Simulation summary

Within PBEsol, Zr2PdNi (space group P4/mmm) (remark: without LO-TO splitting) is found to have a highest optical phonon frequency at Γ of 208 cm-1. As measured, SnO2 (rutile, P42/mnm) has a Debye temperature of 554.8 K (298 K, from elastic constants, Hill average of measured single-crystal constants). alpha-PbO2-type stannic oxide (space group Pbcn, no. 60) was studied in PBE, where its Debye temperature ΘD from the average sound velocity equals 482.4 K. orthorhombic Al₄Cu₃Ag₃La₂ (space group Amm2, no. 38) ([010] axis strained uniaxially by -0.8%) was studied in PBE, where its DOS near EF (about ±0.4 eV) equals 0.454 states/eV per atom, its ΔE vs. the undeformed cell equals 0.338 meV per atom and its uniaxial tensile stress (negative in compression) equals -0.832 GPa. tetragonal Pb₂CdMgO₄ (space group I4mm, no. 107) (-0.8% (001) biaxial strain) was studied in r2SCAN+rVV10, where its V/N equals 17.4 Å³ per atom. Within PET-OMAD-S (machine-learned potential), tetragonal AlMoN₂ (space group P4/mmm, no. 123) is found to have a V/N of 9.3 Å³ per atom. orthorhombic W₂Ta₂C₃N (space group Fmm2, no. 42) (-3% (001) biaxial strain) was studied in PET-MAD-S 1.6 (machine-learned potential), where its ΔE vs. the undeformed cell equals 39.95 meV per atom and its mean in-plane normal stress in the tension-positive convention equals -20.96 GPa. Si5Ge3 (space group P-43m) was studied in LDA, where its E_form equals 0.01 eV/atom. An isolated sheet of Mo₂S₃Se was studied in LDA (remark: doubtful), where its hole conductivity effective mass (directional harmonic mean) equals 0.605 m_0. Within PBEsol, VWC (space group Pmn21) (+0.8% uniaxial strain along [100]) is found to have a theoretical energy band gap of 0.00 eV. Within PBEsol, trigonal Cd₃S₂Te (space group P3m1, no. 156) is found to have a unit cell dimension a of 4.271 angstrom, a c-axis lattice parameter of 10.53 angstrom, a ρ_calc of 5.282 g/cm³ and a mean nearest-neighbor separation of 2.568 angstrom. Within LDA, In3Ga (space group Fm-3m) is found to have an E_form of 0.07 eV/atom. When NiCO3 (R-3c) is measured, the ordered moment is 1.9 μB (for Ni, at 4.5 K, by neutron diffraction, on a powder). rhombohedral nickel(II) carbonate (NiCO₃) (space group R3̄c, no. 167) (ferromagnetically ordered) was studied in PBEsol+U, where its largest on-site spin moment equals 1.701 μ_B. rhombohedral AlCu₂Ag₂ (space group R3m, no. 160) (-1.6% (0001) biaxial strain) was studied in EAM (force field), where its ΔE vs. the undeformed cell equals 4.694 meV per atom and its mean in-plane normal stress in the tension-positive convention equals -3.187 GPa. monoclinic VNb₂TaO₁₀ (space group Pm, no. 6) (uniaxial [010] strain of +2%, laterally clamped) was studied in PBEsol, where its hole conductivity effective mass (directional harmonic mean) equals 2.546 m_0, its ΔE vs. the undeformed cell equals 4.627 meV per atom and its uniaxial tensile stress (negative in compression) equals 5.919 GPa. Within PBE, tetragonal Zn₄CdSe₅ (space group I4̄m2, no. 119) is found to have a unit cell dimension a of 4.112 angstrom, a c-axis lattice parameter of 29.29 angstrom, a ρ_calc of 5.157 g/cm³, a mean nearest-neighbor separation of 2.508 angstrom, a min. Cd–1NN distance of 2.659 angstrom and a maximum first-shell Cd–neighbour separation r_max of 2.659 angstrom. 2H-niobium disulphide was studied in PBE+D3(BJ), where its V/N equals 18.7 Å³ per atom. Within r2SCAN, tetragonal Ru₂CaSrO₆ (space group I4̄2m, no. 121) (remark: doubtful: it includes the strain energy of another functional's geometry) is found to have an E_form of -2.06 eV/atom. Within MACE-MPA-0 (machine-learned potential), cubic spinel zinc indate (-0.5% (001) biaxial strain) is found to have a ΔE vs. the undeformed cell of 0.379 meV per atom and a mean in-plane normal stress in the tension-positive convention of -0.923 GPa. Within PBEsol, tetragonal NbTiN₂ (space group P4/mmm, no. 123) ([001] axis strained uniaxially by -0.5%) is found to have a unit cell dimension a of 3.044 angstrom, a c-axis lattice parameter of 4.274 angstrom, a ρ_calc of 7.079 g/cm³, a mean nearest-neighbor separation of 2.137 angstrom, a min. Nb–1NN distance of 2.137 angstrom and a maximum first-shell Nb–neighbour separation r_max of 2.152 angstrom. Within PW91, tetragonal Li₂CaSi₂ (space group I4/mmm, no. 139) (P = 6 GPa) is found to have a DOS near EF (about ±0.2 eV) of 0.280 states/eV per atom. In the lab, HfSe2 (P-3m1) shows a band gap of 1.1 eV. 1T-hafnium diselenide (space group P3̄m1, no. 164) was studied in rev-vdW-DF2, where its theoretical energy band gap equals 0.47 eV. Within PBE, monoclinic GaScO₃ (space group C2/m, no. 12) is found to have a ρ_calc of 4.774 g/cm³, a mean nearest-neighbor separation of 1.966 angstrom, a unit cell dimension a of 11.17 angstrom, a b-axis length of 3.105 angstrom, a c-axis lattice parameter of 6.773 angstrom and an angle between the a and c axes of the conventional cell of 105.4 degrees. Within PBE0, hexagonal ScInO₃ (space group P6₃/mmc, no. 194) is found to have a theoretical direct band gap of 4.664 eV. Experiment gives RbBr (Fm-3m) an electronic permittivity of 2.33 and a refractive index of 1.553 (powder, at 589 nm, grain immersion in white light). Within PBEsol, rock-salt rubidium bromide (space group Fm3̄m, no. 225) is found to have an ε∞ (isotropic average) of 2.587, a directionally averaged long-wavelength refractive index of 1.608 and an optical birefringence (extraordinary minus ordinary) of 0.000.